First-principles data

| Crystal | Symmetry | System | Method | Remark | Result | experimental value |
|---|---|---|---|---|---|---|
| MnFeB2 | Pmc21, orthorhombic | - | PBE | - | average DOS within approximately ±0.2 eV of the Fermi level 0.475 states/eV per atom; DOS spin polarization near E_F -60.50 %; maximum local spin moment 1.805 Bohr magnetons | - |
| CsGaS2-mC16 | C2/c | +2.4% biaxial strain in the (001) plane | PBE | - | a-axis length 7.918 angstrom; lattice constant b 12.69 angstrom; lattice constant c 5.998 angstrom; mass density 3.227 g/cm^3; average nearest-neighbor distance 2.673 angstrom; minimum distance from Ga to its nearest neighbors 2.325 angstrom | CsGaS2 (C2/c): a = 7.432, b = 12.22, c = 5.911 Å (powder, X-ray diffraction, on the paper's own axes) |
| K4ZnCSe | R3m | -2% biaxial strain in the (0001) plane | LDA | - | volume 27.5 Å3/atom | - |
| B5N4P | R3m | -1.5% biaxial strain in the (0001) plane | PBE | - | volume 6.8 Å3/atom | - |
| Zn7Cu3 | C2 | - | PET-OMat-S (machine-learned potential) | without LO-TO splitting | highest-frequency Γ mode without LO–TO splitting 225 1/cm | - |
| β-SnF2 | P212121 | - | PBE | doubtful: it includes the strain energy of another functional's geometry | ΔH_f -2.26 eV/atom | SnF2 (C2/c): formation enthalpy = -648.5 kJ/mol, or -2.24 eV/atom (298.15 K) |
| HfTa3NbC5 | I4mm | - | SevenNet-l3i5 (machine-learned potential) | - | minimum optical phonon frequency ω_min at the Γ point (imaginary modes negative) 75.65 1/cm | - |
| manganese telluride (MnTe) | P63/mmc, hexagonal | - | LDA | - | average DOS within approximately ±0.2 eV of the Fermi level 1.199 states/eV per atom; ⟨v_F⟩ 2.357 10⁵ m/s; DOS spin polarization near E_F -26.47 %; maximum local spin moment 1.606 Bohr magnetons | MnTe (NiAs type, P63/mmc): ordered moment = 5 μB (for Mn) |
| ordered SnS1.25Se0.75 | Cm, monoclinic | ordered Cm structure with 50% unlike-atom pairs | r²SCAN | doubtful: it includes the strain energy of another functional's geometry | ΔH_f -0.45 eV/atom | - |
| NaScZn4N4 | P2/m, monoclinic | - | PBEsol | without LO-TO splitting | highest-frequency Γ mode without LO–TO splitting 585 1/cm | - |
| rutile-type ruthenium dioxide | - | under an applied pressure of 3 GPa | PBEsol | - | minimum optical phonon frequency ω_min at the Γ point (imaginary modes negative) 173.3 1/cm | - |
| Cs2MnTe2 | Ibam | - | MACE-MPA-0 (machine-learned potential) | - | volume 44.9 Å3/atom | volume = 43.20 Å³/atom (diffraction) |
| Bi2Te2Se | - | atomically thin sheet | PBEsol | - | minimum optical phonon frequency ω_min at the Γ point (imaginary modes negative) 38.08 1/cm | - |
| ordered GaP0.75As0.25 | I-42m, tetragonal | - | r²SCAN | - | mass density 4.456 g/cm^3; average nearest-neighbor distance 2.370 angstrom; a-axis length 5.502 angstrom; lattice constant c 11.00 angstrom; avg. NN distance at the Ga site (4 neighbors) 2.382 angstrom | - |
| ordered Ge0.5Si0.5O2 | P21, monoclinic | -1.5% [100] uniaxial strain | SevenNet-l3i5 (machine-learned potential) | - | total energy per atom referenced to zero strain 0.575 meV/atom; axial stress under uniaxial loading (tensile positive) -0.792 GPa | - |
| trigonal Te | P3121 | +1.5% uniaxial strain along [11-20], other dimensions held | MACE-MPA-0+D3(BJ) (machine-learned potential) | doubtful: it relaxed to a cell whose proportions differ from the given one's by over 8% | total energy per atom referenced to zero strain 1.273 meV/atom; axial stress under uniaxial loading (tensile positive) 0.865 GPa | - |